First-principles data

compound & symmetry & case & method & volume [Å³ per atom] & experiment \\
\hline
Ti-In compound Ti₅In₃ & P6₃/mcm & - & r²SCAN & 19 & - \\
Pb6Mg2TeSSe6 & I4mm & - & r²SCAN & 28 & - \\
AgSbTe₂ & R3̄m & - & PET-MAD-S 1.6 (machine-learned potential) & 29 & AgSbTe2 (P4/mmm): volume = 27.91 Å³/atom (293 K, diffraction) \\
Rh-Al-Cu compound RhAlCu₂ & Pmm2 & (001) in-plane biaxial strain of -2% & PBEsol & 12 & - \\
LaTeF & P4/nmm & - & SevenNet-l3i5 (machine-learned potential) & 24 & - \\
RaIrPtO₆ (radium iridium platinum oxide) & P3̄1m & - & GAM & 16 & - \\
Fe-Pt compound Fe₅Pt₄ & I4/mmm & AFM stacking of FM (001) layers & PBEsol & 13 & - \\
C₁₈H₁₀I₂O₂S₂ & P2₁/c & - & r2SCAN+D3(BJ)-ATM & 13 & - \\